{"formula": "rhombohedral PbHgSTe", "sg": "R3m", "case": "Zn-for-Hg substitution (Zn_Hg), 1 in 8", "xc": "DFT-LDA", "cell parameter a [Å]": 4.737, "lattice constant c [Å]": 18.18, "average of the 4 shortest interatomic distances from the doping site [Å]": 2.621, "relative change in volume per atom [%]": -1.371}
{"formula": "monoclinic Sn2GeSSe5", "sg": "Cm", "case": "2D form, 1 layer", "xc": "HSE06@PBE", "calculated lowest direct band-gap energy E_dir [eV]": 1.196}
{"formula": "monoclinic InP3O9 (indium metaphosphate)", "sg": "Cc", "xc": "DFT (PBE)", "mean atomic volume [Å³ per atom]": 13.9, "experiment": "volume 13.12 Å³/atom (diffraction)"}
{"formula": "orthorhombic BiSbO4 (bismuth antimonate)", "sg": "Cmmm", "xc": "MACE-MPA-0 (machine-learned potential)", "mean atomic volume [Å³ per atom]": 14.7, "experiment": "BiSbO4 (C2/c): volume 12.86 Å³/atom (293 K, diffraction)"}
{"formula": "Li2SiGeO5", "sg": "Cc", "xc": "rigid-ion Morse (force field)", "isotropic aggregate V_S [km s⁻¹]": 3.514, "Debye characteristic temperature from elastic data [K]": 503.4}
{"formula": "rhombohedral In2Ga5P5As2", "sg": "R3m", "xc": "DFT (PBE)", "calculated largest eigenvalue gap in the neighborhood of the Fermi level [eV]": 0.487, "calculated energy gap between occupied and unoccupied states [eV]": 0.487}
{"formula": "cubic Cr (chromium)", "sg": "Im-3m", "xc": "DFT (PBE)", "remark": "doubtful", "electronic density of states near the Fermi level (within about 0.4 eV) [states/eV per atom]": 0.765, "Drude ħω_p (rms average over x, y and z) [eV]": 7.016, "product of resistivity and electron mean free path, averaged over directions [10⁻¹⁶ Ω m²]": 6.001}
{"formula": "zincblende gallium antimonide", "sg": "F-43m", "case": "neutral Ga vacancy (V_Ga), 32-atom cell", "xc": "DFT (PBE)", "remark": "doubtful: the moment doesn't fit the electron count, so bands are partly filled on this k-mesh", "calculated energy gap between occupied and unoccupied states [eV]": 0.000}